First-principles data

## orthorhombic strontium selenogallate [#66], +2.4% biaxial strain in the (010) plane
DFT-r2SCAN results
lattice parameter a: 6.445 Å
unit-cell edge length b: 10.83 Å
c lattice constant: 11.31 Å
theoretical density: 4.571 g/cm^3
mean nearest-neighbour (NN) spacing: 2.551 Å
shortest bond length from Ga to its first coordination sphere: 2.418 Å

## SiO2 [P6422], -3.6% biaxial strain in the (11-20) plane, other dimensions held
DFT-PBE results
theoretical band gap E$_g$: 7.35 eV
measured: unstrained SiO2 (quartz, P3121): band gap 9.0 eV (approximate)

## trigonal Nb1 P1 S6 Sr1 [#149]
SevenNet-0 (machine-learned potential) results
V/N: 24.2 Å³/atom

## monoclinic Mn3 O9 Sn2 [#9]
PBE+U results
lattice parameter a: 7.036 Å
unit-cell edge length b: 18.73 Å
c lattice constant: 6.813 Å
conventional unit-cell parameter β: 121.0 degrees

## half-Heusler ZrCoAs
PET-OMat-S (machine-learned potential) results
longitudinal wave velocity of the polycrystalline aggregate: 5.698 km/s
transverse elastic wave velocity in the polycrystal: 3.329 km/s
Debye temperature from elastic constants: 431.2 K

## monoclinic carborundum [#8]
DFT-PBEsol results
heat of formation: 0.19 eV per atom
measured: SiC (phase not stated): formation enthalpy -65.3 kJ/mol (298 K)

## tetragonal lutetium orthotantalate [#115]
HSE06+D3(BJ)-ATM results
theoretical minimum vertical band gap: 4.340 eV

## tetragonal B3 P4 Sb1 [#115]
DFT-PBEsol results
near-Fermi-level density of states (DOS, window half-width ≈ 0.2 eV): 0.195 states/eV per atom

## Be4TeO7 [F-43m]
PBE+D3(BJ) results
theoretical minimum vertical band gap: 1.528 eV

## Cr2Re2O9 [Fdd2]
PBE+U results
heat of formation: -1.95 eV per atom

## orthorhombic Ge2 N2 O1 [#44], +3% uniaxial strain along [010], other dimensions held
PBE+D3 results
average electron effective mass: 0.33 mₑ

## tetragonal Bi1 Ge1 Sc1 Te4 [#119], +1% uniaxial strain along [001]
DFT-r2SCAN results
V/N: 32.1 Å³/atom

## monoclinic C4 Hf2 Nb1 Ta1 [#12]
DFT-PBE results
theoretical band gap E$_g$: 0.00 eV

## rock-salt lithium chloride, at 1.5 GPa
RPBE results
average electron effective mass: 0.48 mₑ

## cubic sodium tetraselenophosphate
DFT-PBE results
theoretical minimum vertical band gap: 1.146 eV

## orthorhombic Co5 Ir1 W2 [#38], on the lattice of Ta2IrCo5
DFT-PBE results
near-Fermi-level density of states (DOS, window half-width ≈ 0.2 eV): 0.702 states/eV per atom
degree of spin polarisation around E$_F$: -3.71 %
largest local spin magnetic moment μ$_{spin}$: 0.660 μ_B

## SrCaCu2Se4 [P4/mmm], -0.75% biaxial strain in the (100) plane
DFT-PBE results
near-Fermi-level density of states (DOS, window half-width ≈ 0.2 eV): 0.318 states/eV per atom
energy relative to the unstrained structure: 0.721 meV per atom
mean in-plane stress σ$_∥$ (positive = tensile): -0.562 GPa

## tetragonal Ge1 Si7 [#115], -3% biaxial strain in the (001) plane
DFT-r2SCAN results
average electron effective mass: 0.40 mₑ

## cubic Li1 Mg2 Pd1 [#225]
DFT-r2SCAN results
near-Fermi-level density of states (DOS, window half-width ≈ 0.2 eV): 0.375 states/eV per atom
mean Fermi velocity ⟨v$_F$⟩: 8.874 10⁵ m/s

## tetragonal Hg4 Mg1 Se2 Te3 [#119]
PET-MAD-S 1.6 (machine-learned potential) results
VRH shear modulus G: 13.06 GPa
polycrystalline Young's modulus (Hill): 35.46 GPa
C$_{11}$: 63.68 GPa
C$_{12}$: 25.15 GPa
C$_{13}$: 36.76 GPa
C$_{33}$: 49.82 GPa

## Zn2SnGeO6 [R3], at 4 GPa
DFT-PBEsol results
V/N: 10.4 Å³/atom

## rhombohedral Al1 Bi2 Fe1 O6 [#146], +0.8% biaxial strain in the (11-20) plane
revTPSS results
magnetic moment per atom: 0.50 μ_B/atom

## Zr2N [P42/mnm], -1.5% biaxial strain in the (001) plane
DFT-PBEsol results
V/N: 15.4 Å³/atom

## delta′-niobium mononitride
DFT-PBE results
near-Fermi-level density of states (DOS, window half-width ≈ 0.2 eV): 0.205 states/eV per atom
mean Fermi velocity ⟨v$_F$⟩: 4.487 10⁵ m/s
VRH shear modulus G: 195.1 GPa
polycrystalline Young's modulus (Hill): 485.5 GPa
C$_{11}$: 575.9 GPa
C$_{12}$: 211.4 GPa
measured: NbN (hexagonal epsilon-NbN, P63/mmc): shear modulus 200.5 GPa (ceramic, 300 K, ultrasonic interferometry); NbN (phase not stated): Young's modulus 493 GPa